Calculated properties

formula & symmetry & functional & computed energy gap [eV] & experimental value \\
\hline
Ba(NH$_{2}$)$_{2}$ (barium amide) & No. 141 & hybrid DFT (HSE06) & 3.46 & - \\
PdPtSb$_{6}$ & No. 12 & r2SCAN+rVV10 & 0.00 & - \\
SrNb2O6 & P21/c & hybrid DFT (HSE06) & 4.53 & band gap 4.18 eV (powder, UV-vis diffuse reflectance absorption edge) \\
TlPb$_{2}$NpBr$_{8}$ & No. 10 & hybrid DFT (HSE06) & 3.11 & - \\
Mg$_{30}$CrVO$_{32}$ & No. 123 & hybrid DFT (HSE06) & 2.85 & - \\
NaAgPuCl$_{5}$ & No. 15 & hybrid DFT (HSE06) & 3.38 & - \\
C$_{16}$H$_{10}$ClN$_{3}$O$_{2}$Zn & No. 11 & hybrid DFT (HSE06) & 3.37 & - \\
Rb$_{5}$NaO$_{2}$Se & No. 123 & hybrid DFT (HSE06) & 1.73 & - \\
YAgTeSe & No. 4 & hybrid DFT (HSE06) & 1.44 & - \\
C$_{4}$H$_{14}$CdCl$_{2}$N$_{2}$O$_{5}$S & No. 4 & hybrid DFT (HSE06) & 5.93 & - \\
K$_{3}$TlPa$_{2}$Te$_{6}$ & No. 12 & hybrid DFT (HSE06) & 1.35 & - \\
CsBeTiTe$_{3}$ & No. 11 & hybrid DFT (HSE06) & 0.86 & - \\
LaYSc$_{2}$ & No. 65 & DFT (r2SCAN) & 0.00 & - \\
Y$_{2}$Bi$_{2}$O$_{7}$ & No. 227 & DFT (r2SCAN) & 0.00 & - \\
MgIn$_{8}$Ga$_{2}$ & No. 65 & DFT (r2SCAN) & 0.00 & - \\
Rb2NaSc3F12 & R-3m & DFT (r2SCAN) & 7.05 & - \\
RbYTe$_{2}$O$_{8}$ & No. 15 & hybrid DFT (HSE06) & 3.89 & - \\
TiIn & No. 51 & DFT (r2SCAN) & 0.00 & - \\
CeSe4Br6 & P-1 & hybrid DFT (HSE06) & 1.47 & - \\
Pd$_{2}$PtAg$_{6}$ & No. 12 & DFT (r2SCAN) & 0.00 & - \\
C$_{7}$H$_{5}$Br$_{2}$NS & No. 14 & hybrid DFT (HSE06) & 3.82 & - \\
AgPdCl$_{2}$F$_{4}$ & No. 2 & hybrid DFT (HSE06) & 0.61 & - \\
C2H6BiN9OS & P-1 & hybrid DFT (HSE06) & 3.72 & - \\
Ba2La4Bi3N2 & I4/mmm & r2SCAN+rVV10 & 0.00 & - \\